{"formula": "AlIn2As3", "sg": "#156", "case": "on the lattice of In2GaAs3", "xc": "DFT-PBEsol", "calculated band gap [eV]": 0.16}
{"formula": "GaLi2", "sg": "#189", "xc": "DFT-PBE", "calculated band gap [eV]": 0.00}
{"formula": "h-boron nitride", "case": "started as P63/mmc", "xc": "DFT (LDA)", "calculated band gap [eV]": 3.39, "experiment": "optical gap 5.96 eV (luminescence excitation)"}
{"formula": "MgLa4OS6", "sg": "#186", "case": "+2% uniaxial strain along [0001]", "xc": "PBE0", "calculated band gap [eV]": 4.56}
{"formula": "AgLiB2C2", "sg": "#164", "xc": "PBE+D3", "calculated band gap [eV]": 0.00}
{"formula": "CdNa2Se2O6", "sg": "#166", "xc": "DFT-PBE", "calculated band gap [eV]": 3.46}
{"formula": "K5AgS3", "sg": "P-62m", "case": "-1.5% biaxial strain in the (0001) plane", "xc": "DFT (LDA)", "calculated band gap [eV]": 1.20}
{"formula": "TiAsCl", "sg": "#156", "case": "+3% biaxial strain in the (0001) plane, other dimensions held", "xc": "DFT-HSE06", "calculated band gap [eV]": 1.61}